When LaFeReO6 (#15) is calculated with r2SCAN, the mean atomic volume is 12.9 Å3/atom.
When ScBe2CN (#156) is calculated with r2SCAN, the mean atomic volume is 8.7 Å3/atom.
When SbAsF8 (#11) is calculated with r2SCAN+rVV10, the mean atomic volume is 14.8 Å3/atom. In experiments on it, the volume is 15.48 Å³/atom (diffraction).
We ran r2SCAN on KHoO2 (#166) and found that its mean atomic volume is 15.8 Å3/atom.
We ran r2SCAN on Cs3ZnH5 (I4/mcm) and found that its mean atomic volume is 23.1 Å3/atom.
When Ba2Ir4B (F-43m) (no spin) is calculated with r2SCAN, the mean atomic volume is 20.7 Å3/atom.
We ran r2SCAN on CsP2N3F2 (#157) and found that its mean atomic volume is 15.9 Å3/atom.
We ran r2SCAN on LuBeSi (#194) and found that its mean atomic volume is 16.2 Å3/atom.
When CaBeAs2 (#11) is calculated with r2SCAN, the mean atomic volume is 19.2 Å3/atom.
We ran r2SCAN on Na5AuAs2 (#166) and found that its mean atomic volume is 23.2 Å3/atom.
When MgCl2 (magnesium chloride) (#225) is calculated with PBE, the mean atomic volume is 21.6 Å3/atom. In experiments on MgCl2 (P-3m1), the volume is 22.68 Å³/atom (diffraction).
We ran r2SCAN+rVV10 on (H3O)2ThBr6 (#150) and found that its mean atomic volume is 22.2 Å3/atom.
We ran r2SCAN+rVV10 on Bi2TeSe2 (#62) and found that its mean atomic volume is 30.5 Å3/atom. In experiments on Bi2TeSe2 (R-3m), the volume is 29.43 Å³/atom (diffraction).
We ran r2SCAN on YRuAl3 (#221) and found that its mean atomic volume is 17.6 Å3/atom.
When Rb2FeF5 (Pnma) is calculated with r2SCAN+U, the mean atomic volume is 16.4 Å3/atom. In the lab, Rb2FeF5 (Pnma) shows a volume of 16.48 Å³/atom (diffraction).
We ran HSE06 on TlLaTiO4 (#129) and found that its mean atomic volume is 15.6 Å3/atom.
We ran r2SCAN on Li2As (Fm-3m) and found that its mean atomic volume is 18.3 Å3/atom.
We ran HSE06 on MgB2C2 (#164) and found that its mean atomic volume is 7.3 Å3/atom.
We ran r2SCAN on Hg10Te9 (#156) and found that its mean atomic volume is 36.4 Å3/atom.
When Cr2VO5 (#9) is calculated with r2SCAN+U, the mean atomic volume is 10.0 Å3/atom.
When ZnInAlTe4 (#82) is calculated with r2SCAN+rVV10, the mean atomic volume is 31.8 Å3/atom.
When RbAg2FeV2O8 (#147) is calculated with r2SCAN+U, the mean atomic volume is 13.7 Å3/atom.
When K5Na7O6 (P1) (no spin) is calculated with r2SCAN, the mean atomic volume is 17.9 Å3/atom.
When ScPt4Al (#139) is calculated with r2SCAN, the mean atomic volume is 15.4 Å3/atom.
When MgCoO2 (#123) is calculated with r2SCAN+U, the mean atomic volume is 9.5 Å3/atom.
When K2NbCl6 (potassium hexachloroniobate(IV)) (#128) is calculated with r2SCAN, the mean atomic volume is 27.6 Å3/atom.
We ran PBE on LaCuZnP2 (#11) and found that its mean atomic volume is 19.5 Å3/atom.
We ran PBE on WCoB (#62) and found that its mean atomic volume is 10.3 Å3/atom. As measured, it has a volume of 10.20 Å³/atom (diffraction).
We ran r2SCAN+U on LiCo3O4 (#65) and found that its mean atomic volume is 9.2 Å3/atom.
We ran r2SCAN+D4 on CuTe2Br (P21/c) and found that its mean atomic volume is 29.3 Å3/atom. When it is measured, the volume is 28.44 Å³/atom (diffraction).
We ran r2SCAN+D4 on Y2TeI4 (#11) and found that its mean atomic volume is 38.7 Å3/atom.
We ran r2SCAN+rVV10 on Rb2AgRhBr6 (P-3m1) and found that its mean atomic volume is 30.6 Å3/atom.